GGA-PBE gives HfMoSe5 [I4mm] a cell volume per atom of 40.6 Å3/atom.
vdW-DF-cx gives ordered Sn0.75Si0.25O2 [R-3] ([11-20] axis strained uniaxially by +2%) a cell volume per atom of 10.6 Å3/atom.
PET-OMat-S (machine-learned potential) predicts that Ru3Ni [Cmc21] (-2% uniaxial strain along [001]) has a cell volume per atom of 13.0 Å3/atom.
Experiment gives unstrained PbO (P4/nmm) a volume of 19.84 Å³/atom (diffraction). LDA predicts that α-lead(II) oxide [P4/nmm] (-1% equibiaxial strain in (001)) has a cell volume per atom of 18.7 Å3/atom.
MACE-MPA-0 (machine-learned potential) gives S6SeZn7 [Imm2] (-1.5% equibiaxial strain in (001)) a cell volume per atom of 20.4 Å3/atom.
GGA-PBEsol gives As3Ga2In2Sb [Pm] a cell volume per atom of 26.7 Å3/atom.
GGA-PBE gives AgN2Ti2 [P4mm] (under an applied pressure of 10 GPa) a cell volume per atom of 14.4 Å3/atom.
GGA-PBEsol predicts that As3GaIn4Sb2 [Cm] (+0.8% equibiaxial strain in (010)) has a cell volume per atom of 29.7 Å3/atom.
GFN1-xTB (tight binding) predicts that ordered AlAs0.875Sb0.125 [Pmm2] has a cell volume per atom of 22.1 Å3/atom.
PET-OMat-S (machine-learned potential) gives As2CoNa2Ni [P-4m2] a cell volume per atom of 18.1 Å3/atom.
GGA-PBEsol predicts that MoSi6W2 [C222] (-1.2% equibiaxial strain in (100)) has a cell volume per atom of 13.0 Å3/atom.
Experiment gives Na2WO4 (Fd-3m) at ambient pressure a volume of 13.59 Å³/atom (298 K, diffraction). GGA-PBE gives spinel sodium tungstate (under an applied pressure of 5 GPa) a cell volume per atom of 13.1 Å3/atom.
PET-OMAD-S (machine-learned potential) gives Ga2SeTe3Tl2 [Fmm2] a cell volume per atom of 28.6 Å3/atom.
PET-OMat-S (machine-learned potential) gives Ge3Ni2Pt2Si [Pm] a cell volume per atom of 15.0 Å3/atom.
PET-OMat-S (machine-learned potential) gives GaGd [Cmcm] (+0.5% equibiaxial strain in (001)) a cell volume per atom of 24.9 Å3/atom.
PET-OMat-S (machine-learned potential) predicts that Ba2Te4Zr [I4/mmm] (-0.8% equibiaxial strain in (001)) has a cell volume per atom of 39.1 Å3/atom.